PBE+D3(BJ) run on SnNbS2Se2 [P3m1] finished: enthalpy of formation = -0.57 eV atom⁻¹
PBE run on Zn₃Pt₃Si₂ [Pmmm] finished: mean density of states in a window of roughly ±0.2 eV centred on EF = 0.306 states/eV per atom
rev-vdW-DF2 run on TiSn₂S₄Se₂ [P3m1] finished: average volume per atom = 22.8 Å³ per atom
PBEsol run on MnP-type palladium monogermanide finished: average volume per atom = 15.8 Å³ per atom [expt.: volume = 15.75 Å³/atom (diffraction)]
PBEsol run on PbSi₂CGe₂ [P3m1] (remark: doubtful: it includes the strain energy of another functional's geometry) finished: enthalpy of formation = 0.55 eV atom⁻¹
HSE06@PBE run on ordered Al₀.₅In₀.₅GaS₃ [R3], +3.6% shear strain between [0001] and [1-100] finished: computed lowest direct band-gap energy E_dir = 2.066 eV
LDA run on Tl₃AsO₃ [R3m] (remark: doubtful: it includes the strain energy of another functional's geometry) finished: enthalpy of formation = -0.94 eV atom⁻¹
PBEsol run on Pb2BiVO6 [P4/mmm], at 6 GPa (remark: not the ground state) finished: net magnetic moment μ = 0.11 μ_B/atom
EAM (force field) run on A15 Mo₃Al, -1.2% biaxial strain in the (001) plane finished: average volume per atom = 16.2 Å³ per atom
rSCAN run on FeBr₂ (iron(II) bromide), nanosheet finished: net magnetic moment μ = 1.33 μ_B/atom
PBEsol run on Na₃PS₄ (sodium thiophosphate) [P4̄2₁c], at 6 GPa finished: computed lowest direct band-gap energy E_dir = 1.784 eV [expt.: Na3PS4 (P-421c) at ambient pressure: band gap = 4.05 eV (powder, UV-vis diffuse reflectance)]
mBJ run on Mg₂CdZn₃Se₆ [P3m1] finished: CBM effective mass = 0.23 m_0